Calculated properties

When SrZn3Ag2 (space group P6/mmm) is calculated with DFT-PBEsol, the phonon-limited resistivity at 300 K is 13.3 μΩ cm.

We ran DFT (LDA) on MnPd₂ (space group C2/m, no. 12) (remark: not the ground state) and found that its magnetic moment is 1.48 μB per atom.

When KYS₂ (space group R3̄m, no. 166) is calculated with DFT-HSE06, the lowest optical phonon at the zone centre (negative if imaginary) is 102.8 cm⁻¹.

We ran ωB97X on ScAl₃N₄ (space group Amm2, no. 38) (at 20 gigapascals) and found that its calculated smallest direct gap is 9.604 eV.

We ran DFT-r2SCAN on Si₅CGe₄ (space group R3m, no. 160) and found that its lowest optical phonon at the zone centre (negative if imaginary) is 65.99 cm⁻¹.

When In₃GaAl₂N₆ (space group P3m1, no. 156) (-1.2% equibiaxial strain in (0001)) is calculated with optPBE-vdW, the energy relative to the unstrained cell is 3.779 meV/atom and the mean in-plane stress, positive in tension is -3.657 GPa.

We ran DFT-PBEsol on Ba₂LiAgP₂ (space group C2/m, no. 12) and found that its longitudinal speed of sound in a polycrystal is 4.338 km/s, its transverse speed of sound in a polycrystal is 2.578 km/s and its elastic Debye temperature is 291.4 K.

When NiSiP2 (space group P-4m2) is calculated with PET-OMat-S (machine-learned potential), the elastic constant C44 is 38.80 GPa, the Poisson's ratio (Hill average) is 0.369, the longitudinal speed of sound in a polycrystal is 6.341 km/s, the transverse speed of sound in a polycrystal is 2.892 km/s and the elastic Debye temperature is 377.5 K.

In the lab, Pt3Te4 (R-3m) shows a highest zone-centre phonon of 187.2 cm⁻¹ (film, Raman). When mitrofanovite Pt₃Te₄ (space group R3̄m, no. 166) is calculated with r²SCAN+rVV10 (remark: without LO-TO splitting), the highest zone-center phonon is 161 cm⁻¹.

We ran DFT-PBEsol on Hf₃CP₂ (space group Immm, no. 71) and found that its density of states within about 0.2 eV of the Fermi level is 0.348 states/eV per atom, its shear modulus (Hill average) is 102.0 GPa, its Young's modulus (Hill average) is 255.2 GPa, its Poisson's ratio (Hill average) is 0.251, its longitudinal speed of sound in a polycrystal is 5.347 km/s and its transverse speed of sound in a polycrystal is 3.082 km/s.

When BeMn₂O₃ (space group Imm2, no. 44) is calculated with DFT-PBEsol (remark: not the ground state; without LO-TO splitting), the highest zone-center phonon is 706 cm⁻¹.

When Cl (space group I4/m, no. 87) is calculated with HSE06+D3 (remark: doubtful: two programs disagree under rVV10), the calculated band gap is 4.19 eV.

We ran DFT-HSE06 on LiCa₂AgBr₆ (space group R3, no. 146) and found that its calculated smallest direct gap is 4.617 eV.

We ran DFT-HSE06 on stannite Cu₂CdSnTe₄ (uniaxially strained by -1.6% along [001]) and found that its calculated band gap is 0.73 eV.

When Ca₂PtO₄ (space group Cmmm, no. 65) is calculated with DFT-PBEsol, the lowest optical phonon at the zone centre (negative if imaginary) is 117.1 cm⁻¹, the mean electronic relative permittivity is 4.380 and the long-wavelength refractive index (mean over directions) is 2.093.

When InGaAl₂N₄ (space group Amm2, no. 38) is calculated with DD-RSH-CAM, the calculated smallest direct gap is 3.430 eV.

We ran DFT-r2SCAN on InGa2Sb3 (space group Pmm2) and found that its volume is 30.9 Å³ per atom.

When Mo₂W₂Se₇S (space group Cm, no. 8) (ε = -1.5% along [001], all other strain components zero) is calculated with PET-MAD-S 1.6+D3(BJ) (machine-learned potential), the lowest optical phonon at the zone centre (negative if imaginary) is 19.66 cm⁻¹.

When MgLuScIn (space group F4̄3m, no. 216) (at the lattice parameters of MgLaScIn) is calculated with DFT-r2SCAN, the phonon-limited resistivity at 300 K is 27.1 μΩ cm.

We ran DFT-PBEsol on RuNi2Ag (space group R-3m) (on the lattice of CoNi2Ag) and found that its density of states within about 0.2 eV of the Fermi level is 1.095 states/eV per atom.

When Cu₂InSnSb₂ (space group R3m, no. 160) is calculated with DFT-PBEsol, the bulk modulus is 74 GPa.

We ran DFT-r2SCAN on Al2In2NPAs2 (space group Amm2) and found that its energy of mixing from Al4NPAs2 and In4NPAs2 in the Amm2 structure is -13.47 meV/atom.

We ran DFT-PBEsol on La2Ag2ZnHgGa4 (space group C222) and found that its lattice constant a is 6.217 Å, its lattice constant b is 10.64 Å, its lattice constant c is 6.162 Å, its density is 8.463 g/cm³ and its mean distance to the nearest neighbour is 2.681 Å.

When Ca₂ThTeS₃ (space group Amm2, no. 38) is calculated with DFT-PBEsol, the calculated band gap is 1.35 eV.

We ran DFT-PBEsol on Mg₂CdO₃ (space group Immm, no. 71) and found that its calculated smallest direct gap is 2.538 eV.

Experiment gives PbCl4 (C2/c) at ambient pressure a volume of 30.40 Å³/atom (150 K, diffraction). We ran r²SCAN+D3(BJ) on PbCl4 (space group I-42m) (at 4.5 GPa) and found that its volume is 24.6 Å³ per atom.

When SnSi₃CGe₃ (space group Pmm2, no. 25) is calculated with DFT-PBEsol, the lowest optical phonon at the zone centre (negative if imaginary) is 87.91 cm⁻¹.

We ran r²SCAN+SOC on Zn₄CuSi (space group P4/mmm, no. 123) and found that its density of states within about 0.2 eV of the Fermi level is 0.249 states/eV per atom.

We ran PET-OMat-S (machine-learned potential) on V6GeSn (space group Pm-3) and found that its volume is 14.4 Å³ per atom.

We ran DFT-HSE06 on MgScS₂ (space group R3̄m, no. 166) and found that its bulk modulus is 92 GPa.

When Mg₂CdZnTe₄ (space group Cm, no. 8) is calculated with DFT-r2SCAN, the shortest distance from Te to its first shell of neighbours is 2.672 Å and the longest distance from Te to its first shell of neighbours is 2.837 Å.

We ran DFT-r2SCAN on Cs₃Au₂Br (space group Immm, no. 71) (at 2 gigapascals) (remark: without LO-TO splitting) and found that its highest zone-center phonon is 106 cm⁻¹.